Simulation summary

Calculations on gallium niobate (GaNbO4) (C2/m, monoclinic) ((010) biaxial strain, ε = +1.5%) with r²SCAN (remark: without LO-TO splitting) yield a maximum zone-center phonon frequency (no LO-TO splitting) of 893 1/cm.
With GGA-PBEsol, we obtain for Hg3Zn2S4Te (R3m, rhombohedral) (remark: without LO-TO splitting) a maximum zone-center phonon frequency (no LO-TO splitting) of 323 1/cm.
Calculations on Sc2InAlN4 (P4mm, tetragonal) with PET-OMAD-S+D3(BJ) (machine-learned potential) (remark: without LO-TO splitting) yield a maximum zone-center phonon frequency (no LO-TO splitting) of 757 1/cm.
With GGA-PBEsol, we obtain for gallium sesquisulfide (Ga2S3) (Imm2, orthorhombic) ((001) in-plane biaxial strain of +1%, no out-of-plane cell relaxation) (remark: without LO-TO splitting) a maximum zone-center phonon frequency (no LO-TO splitting) of 391 1/cm. In experiments on unstrained Ga2S3 (Cc), the highest zone-centre phonon is 407 cm⁻¹ (powder, Raman scattering).
With HSE, we obtain for NbAl4 (R-3m, rhombohedral) (remark: without LO-TO splitting) a maximum zone-center phonon frequency (no LO-TO splitting) of 360 1/cm.
Calculations on HfTi3Si2C6 (P3m1, trigonal) ((0001) in-plane biaxial strain of +1.5%, no out-of-plane cell relaxation) with r²SCAN (remark: without LO-TO splitting) yield a maximum zone-center phonon frequency (no LO-TO splitting) of 794 1/cm.
With SevenNet-l3i5 (machine-learned potential), we obtain for V4SiTe8 (F-43m, cubic) (remark: without LO-TO splitting) a maximum zone-center phonon frequency (no LO-TO splitting) of 246 1/cm.
With GGA-PBEsol, we obtain for SrGeAs2O8 (C2/m, monoclinic) (cell parameters taken from SrGeP2O8) (remark: without LO-TO splitting) a maximum zone-center phonon frequency (no LO-TO splitting) of 932 1/cm.
With r²SCAN, we obtain for Zr2VMoGa2 (P-4m2) (remark: without LO-TO splitting) a maximum zone-center phonon frequency (no LO-TO splitting) of 268 1/cm.
Calculations on LiC2O2 (C2/m, monoclinic) ((010) biaxial strain, ε = +2%) with HISS (remark: without LO-TO splitting) yield a maximum zone-center phonon frequency (no LO-TO splitting) of 1948 1/cm.
With HSE, we obtain for ZrTiCu (P4/mmm, tetragonal) (remark: without LO-TO splitting) a maximum zone-center phonon frequency (no LO-TO splitting) of 271 1/cm.
With r²SCAN, we obtain for CoPdAg2In (P3m1, trigonal) ((0001) biaxial strain, ε = +1.6%) (remark: without LO-TO splitting) a maximum zone-center phonon frequency (no LO-TO splitting) of 199 1/cm.
With MACE-MPA-0 (machine-learned potential), we obtain for MnWV4 (F-43m, cubic) (remark: without LO-TO splitting) a maximum zone-center phonon frequency (no LO-TO splitting) of 216 1/cm.
With GGA-PBEsol, we obtain for Sn6SiO8 (F-43m, cubic) (P = 2.5 GPa) (remark: without LO-TO splitting) a maximum zone-center phonon frequency (no LO-TO splitting) of 856 1/cm.
With r²SCAN, we obtain for MgIr2Sn2 (P-3m1, trigonal) (remark: without LO-TO splitting) a maximum zone-center phonon frequency (no LO-TO splitting) of 298 1/cm.
With HSE, we obtain for ilmenite-type nickel(II) titanate (ε_[1-100] = +3%, uniaxial) (remark: not the ground state; without LO-TO splitting) a maximum zone-center phonon frequency (no LO-TO splitting) of 714 1/cm. In experiments on unstrained NiTiO3 (R-3), the highest zone-centre phonon is 705 cm⁻¹ (powder, Raman spectroscopy).
Calculations on LaSc2NC2 (P-3m1) with HSE (remark: without LO-TO splitting) yield a maximum zone-center phonon frequency (no LO-TO splitting) of 533 1/cm.
With HSE, we obtain for Ni2CuAl (I4/mmm, tetragonal) ((001) biaxial strain, ε = -1%) (remark: without LO-TO splitting) a maximum zone-center phonon frequency (no LO-TO splitting) of 319 1/cm.
Calculations on niobium disulphide (NbS2) (R-3m, rhombohedral) (P = 1.5 GPa) with BEEF-vdW (remark: without LO-TO splitting) yield a maximum zone-center phonon frequency (no LO-TO splitting) of 392 1/cm. Experiment gives NbS2 (3-layer polytype, R3m) at ambient pressure a highest zone-centre phonon of 450 cm⁻¹ (Raman spectroscopy).
Calculations on HfRh (Cmcm, orthorhombic) with GGA-PBEsol (remark: without LO-TO splitting) yield a maximum zone-center phonon frequency (no LO-TO splitting) of 200 1/cm.
With GGA-PBEsol, we obtain for delta′-Ti2N (I41/amd) (-1% biaxial strain in the (100) plane) (remark: without LO-TO splitting) a maximum zone-center phonon frequency (no LO-TO splitting) of 667 1/cm.
Calculations on cubic magnesium peroxide (ε_[001] = +3%, uniaxial) with WC (remark: without LO-TO splitting) yield a maximum zone-center phonon frequency (no LO-TO splitting) of 883 1/cm.
Calculations on Pt2ZnGa2 (P-3m1, trigonal) with r²SCAN (remark: without LO-TO splitting) yield a maximum zone-center phonon frequency (no LO-TO splitting) of 221 1/cm.
With PET-OMat-S (machine-learned potential), we obtain for In3GaN2As2 (Cmm2, orthorhombic) (remark: without LO-TO splitting) a maximum zone-center phonon frequency (no LO-TO splitting) of 427 1/cm.